Simulation summary

Rb₂Sn₂O₃ in R-3m, +0.5% equibiaxial strain in (0001)
functional: GGA-PBE
V/N: 25 Å3/atom
measured: unstrained Rb2Sn2O3 (R-3m): volume = 23.07 Å³/atom (diffraction)

ordered Ga₀.₅Al₀.₅As₀.₅Sb₀.₅ in R3m, +1.5% equibiaxial strain in (0001)
functional: PET-MAD-S 1.6 (machine-learned potential)
E_strain: 4.697 meV atom⁻¹
mean in-plane stress σ_∥ (positive = tensile): 1.895 GPa

CuAu-ordered In₀.₅Ga₀.₅Sb in P-4m2, shear strain of +1.8% between the [100] and [001] directions
functional: r²SCAN
E_strain: 0.964 meV atom⁻¹
stress in shear: 0.570 GPa

ordered PbHf₀.₅Zr₀.₅O₃ in R3m, biaxially strained by +2.4% in the (11-20) plane, cell otherwise fixed
functional: vdW-DF-cx
calculated lowest direct bandgap: 3.059 eV

CdHgTe2 in P4/mmm
functional: GGA-PBEsol
density: 8.759 g/cc
average distance from each atom to its closest neighbor: 2.989 Å
cell length a: 4.245 Å
cell length c: 5.978 Å
average distance from the Hg site to its 6 nearest neighbors: 2.997 Å

Ti₃VSi₈ in C222
functional: GGA-PBEsol
cell length a: 8.120 Å
b-axis length: 8.455 Å
cell length c: 4.717 Å
density: 4.299 g/cc
average distance from each atom to its closest neighbor: 2.498 Å

LaIn₂SiGe in I4mm
functional: r²SCAN
near-Fermi-level density of states (DOS, window half-width ≈ 0.2 eV): 0.522 states/eV per atom

GaBNSb in P-6m2
functional: r²SCAN+D3(BJ)
V/N: 19 Å3/atom

PbGeSi₁₄ in P-42m
functional: GFN1-xTB (tight binding)
remark: without LO-TO splitting
highest phonon wavenumber at q = 0 (without LO–TO splitting): 435 cm⁻¹

ordered W₀.₅Mo₀.₅O₃, 2D form
functional: WC
remark: doubtful
electron affinity (EA): 7.5 eV

In₂GeSiO₇ in Cm
functional: HSEsol
calculated E_gap: 4.2 eV

BiTeI, 2D form
functional: PBE+rVV10L
calculated E_gap: 1.6 eV

ordered Mg₀.₂Zn₀.₈Se₀.₆Te₀.₄ in R3m
functional: PET-OMat-S (machine-learned potential)
B_0: 47 GPa

RbSbF6 in R-3, +2.4% biaxial strain in the (10-10) plane
functional: GGA-PBEsol
E_strain: 0.319 meV atom⁻¹
mean in-plane stress σ_∥ (positive = tensile): 0.608 GPa

CoTeO₃F in P2₁/c
functional: PBE+U
ΔH_f: -1.6 eV/atom

Y₂Cl₃ in C2/m, +1.2% equibiaxial strain in (001)
functional: GGA-PBE
E_strain: 0.294 meV atom⁻¹
mean in-plane stress σ_∥ (positive = tensile): 0.512 GPa

RuCoPtSi₆ in P-3m1, P-3m1 ordering, 33% unlike pairs
functional: PET-OMat-S (machine-learned potential)
B_0: 157 GPa

NaCd₁₃ in Fm-3c
functional: GGA-PBEsol
density: 7.713 g/cc
average distance from each atom to its closest neighbor: 2.925 Å
cell length a: 13.67 Å
average distance from the Na site to its 24 nearest neighbors: 3.962 Å

GaAl₅N₆ in P31m, -1% equibiaxial strain in (11-20)
functional: HSE06@PBE
calculated E_gap: 5.0 eV

YScGa₄N₆ in Cm, biaxially strained by +2.4% in the (001) plane, cell otherwise fixed
functional: GGA-PBE
directionally averaged hole effective mass (harmonic mean): 2.228 m_0
E_strain: 15.35 meV atom⁻¹
mean in-plane stress σ_∥ (positive = tensile): 7.931 GPa

Cs₂HgGeBr₆ in P4/mmm
functional: GGA-PBE
remark: doubtful
near-Fermi-level density of states (DOS, window half-width ≈ 0.4 eV): 0.071 states/eV per atom

GeBiSbS₄, 2D form, in-plane ε_xx = ε_yy = +2%
functional: HSE06@PBE
calculated lowest direct bandgap: 1.377 eV

ScGaO₃ in R3c, at the lattice parameters of InGaO₃
functional: GGA-PBE
average distance from each atom to its closest neighbor: 1.999 Å
average distance from the Sc site to its 6 nearest neighbors: 2.153 Å

K₂MnNiF₇ in Imma
functional: PBE+U
ΔH_f: -2.8 eV/atom

Sn₂LaNbO₆ in C2/m
functional: GGA-PBE
average distance from the Sn site to its 5 nearest neighbors: 2.489 Å

ordered CdS₀.₅Te₀.₅ in P3m1
functional: Stillinger-Weber (force field)
V/N: 29 Å3/atom

MoW₂N₃ in P-62c
functional: vdW-DF
calculated E_gap: 0.0 eV

TaFe₂B₄ in Immm
functional: PET-OMat-S (machine-learned potential)
isotropic shear modulus μ (Hill approximation): 180.0 GPa
E_VRH: 439.4 GPa
VRH Poisson's ratio: 0.220
isotropic aggregate V_P: 7.353 km/s
v_t (polycrystal): 4.404 km/s
θ_D from elastic constants: 708.5 K

Sr₄As₂O in I4/mmm
functional: GGA-PBEsol
V/N: 27 Å3/atom

antifluorite K₂O, [111] axis strained uniaxially by -0.8%
functional: LDA
remark: without LO-TO splitting
highest phonon wavenumber at q = 0 (without LO–TO splitting): 245 cm⁻¹

ordered InSb₀.₂₅P₀.₇₅ in P-43m, +1.6% equibiaxial strain in (001)
functional: LDA
V/N: 27 Å3/atom

NbMoO₅ in Amm2
functional: CHGNet 0.3.0 (machine-learned potential)
lowest zone-center optical phonon frequency (negative if imaginary): -62.10 cm⁻¹